Simulation summary

Within PBEsol+DMFT, Rh₅Sn (Cmmm, orthorhombic) is found to have a largest screened d-shell local moment in the paramagnetic phase of 0.143 μ_B, a largest instantaneous d-shell magnetic moment of 1.283 μ_B and a ratio of the quasiparticle effective mass to the band mass of 1.232.

Ag₂Cu₃Zn (P4/mmm, tetragonal) was studied in r2SCAN (remark: without LO-TO splitting), where its top zone-centre optical mode equals 214 cm^-1.

Measurements on unstrained CrSi2 (P6422) find a volume of 12.02 Å³/atom (diffraction). Within rev-vdW-DF2, CrSi₂ (Fddd, orthorhombic) (+1% isotropic strain within the (001) plane) is found to have a cell volume per atom of 12.0 Å^3/atom.

Within vdW-DF-cx, TaFe4Pd (F-43m) is found to have a calculated band gap of 0.00 eV.

Within PBEsol, NaBiSeTe (R3m, rhombohedral) is found to have a polycrystalline shear modulus in the Voigt-Reuss-Hill approximation of 18.88 GPa, a modulus of elasticity (Hill average) of 47.60 GPa, an elastic tensor component C11 of 68.14 GPa, an elastic tensor component C12 of 20.58 GPa and an elastic tensor component C13 of 20.98 GPa.

Within PET-MAD-S 1.6 (machine-learned potential), PbHg₂MgTeS₃ (P1, triclinic) is found to have a cell volume per atom of 28.3 Å^3/atom.

LiZnSBr (P3m1, trigonal) was studied in PBEsol, where its bulk modulus B_0 equals 45 GPa.

Within r²SCAN+rVV10, NiCu (Amm2, orthorhombic) is found to have a density of states within about 0.2 eV of the Fermi energy of 0.933 states/eV per atom, a spin polarization near the Fermi level of -61.62 % and a maximum site-projected spin moment of 0.520 μ_B.

α-Ti (P6₃/mmc, hexagonal) (+4.5% shear, axes [112̄0] and [11̄00]) was studied in MEAM (force field), where its lowest zone-center optical phonon frequency (negative if imaginary) equals 171.4 cm^-1.

Ti6Cd2Cu (Fmmm) (+1.5% uniaxial strain along [010]) was studied in PBEsol, where its density of states within about 0.2 eV of the Fermi energy equals 0.848 states/eV per atom, its strain energy equals 0.396 meV per atom and its stress along the uniaxial loading direction (positive for tension) equals 0.507 GPa.

AlB2 (P6/mmm) was studied in PET-OMAD-S (machine-learned potential), where its elastic tensor component C44 equals 26.81 GPa and its Poisson's ratio (Hill) equals 0.262.

BaPtAu4 (Cmmm) (at 1 GPa) was studied in HSE06 (remark: without LO-TO splitting), where its top zone-centre optical mode equals 172 cm^-1.

Within r2SCAN, Ti6Ni4InGa (I4/mmm) is found to have a ρ_calc of 6.654 g/cm³, an average nearest-neighbor distance of 2.626 Å, a lattice constant a of 4.115 Å, a c-axis lattice parameter of 20.83 Å, a mean interatomic distance between gallium and its 12 nearest neighbouring atoms of 2.917 Å and a mean interatomic distance between indium and its 12 nearest neighbouring atoms of 2.917 Å.

CsLuSe₂ (P6₃/mmc, hexagonal) was studied in r²SCAN+D3(BJ)-ATM, where its E_f equals -1.98 eV per atom.

Within r2SCAN, Ga₄NP₂Sb (P4̄m2, tetragonal) is found to have a cell volume per atom of 19.5 Å^3/atom.

Within rVV10, CuAu-ordered CuAlSe₂ (P4̄m2, tetragonal) (+1.6% strain along [110], no Poisson relaxation) (remark: without LO-TO splitting) is found to have a top zone-centre optical mode of 349 cm^-1.

Within MACE-MPA-0 (machine-learned potential), Ag₂HgGeS₂Te₂ (C2, monoclinic) (uniaxial [010] strain of -3%) is found to have a lowest zone-center optical phonon frequency (negative if imaginary) of 23.97 cm^-1.

Within r2SCAN, Ge2N2O (Cmc21) (+2% uniaxial strain along [010]) is found to have a low-frequency dielectric constant of 7.1.

Within PBEsol, CaSr₃S₄ (P4/mmm, tetragonal) (-1.5% isotropic strain within the (100) plane) is found to have a low-frequency dielectric constant of 12.0.

Na₂LiN₉ (C2/m, monoclinic) was studied in vdW-DF2, where its hole conductivity effective mass (directional harmonic mean) equals 2.238 m₀, its ω_max(Γ) of the simulation cell equals 2145 cm^-1 and its enthalpy of mixing ΔH_mix from the R3̄m end members NaN₃ and LiN₃ equals 7.002 meV per atom.

CaMg₅N₂Bi₂ (I4/mmm, tetragonal) was studied in r2SCAN (remark: doubtful: the cell and its end members may not have kept one structure), where its enthalpy of mixing ΔH_mix from the Pm3̄m end members Ca₃NBi and Mg₃NBi equals 13.45 meV per atom.

Within r²SCAN+D3(BJ), LiZrNO (Pmmn, orthorhombic) is found to have an average ε_∞ of 5.980 and a static refractive index n(0) averaged over directions of 2.445.

Within PBE0, BaSrCdP₂ (Cmc2₁, orthorhombic) is found to have a lowest zone-center optical phonon frequency (negative if imaginary) of 67.23 cm^-1.

MgSnTe2 (R-3m) (at 2 GPa) was studied in HSE06, where its cell volume per atom equals 28.1 Å^3/atom.

In the lab, GaP (F-43m) shows a volume of 20.24 Å³/atom (diffraction). Within r2SCAN, GaP (P6̄m2, hexagonal) is found to have a cell volume per atom of 17.4 Å^3/atom.

CsLi₅Bi₂ (P3m1, trigonal) was studied in r2SCAN, where its ρ_calc equals 4.207 g/cm³, its average nearest-neighbor distance equals 2.892 Å, its lattice constant a equals 4.860 Å, its c-axis lattice parameter equals 11.30 Å and its mean radius of the first coordination shell around the lithium site equals 3.040 Å.

Within HSE06, La₄As (Pm3̄m, cubic) is found to have a density of states within about 0.2 eV of the Fermi energy of 1.438 states/eV per atom, a polycrystalline shear modulus in the Voigt-Reuss-Hill approximation of 15.15 GPa, a modulus of elasticity (Hill average) of 40.39 GPa, an elastic tensor component C11 of 86.81 GPa, an elastic tensor component C12 of 16.86 GPa and an elastic tensor component C44 of 7.97 GPa.

Within HSE06, AgCuCdGeS4 (I-4) is found to have a hole conductivity effective mass (directional harmonic mean) of 0.443 m₀.

Within PBEsol, AuCu I (uniaxial [110] strain of -1%) is found to have a lowest zone-center optical phonon frequency (negative if imaginary) of 139.8 cm^-1.

Mg₂Cd₂STe₃ (Cm, monoclinic) (-3.6% isotropic strain within the (001) plane) was studied in PBEsol, where its calculated smallest valence-to-conduction band gap at the same k-point equals 1.091 eV.

Within PET-OMAD-S (machine-learned potential), Ti₃CoIr₂Al₆ (Cmmm, orthorhombic) is found to have a lowest zone-center optical phonon frequency (negative if imaginary) of 100.5 cm^-1.

Within SOGGA11, SrBe₂P₂ (I4/mmm, tetragonal) (remark: doubtful) is found to have an average ε_∞ of 8.972 and a static refractive index n(0) averaged over directions of 2.995.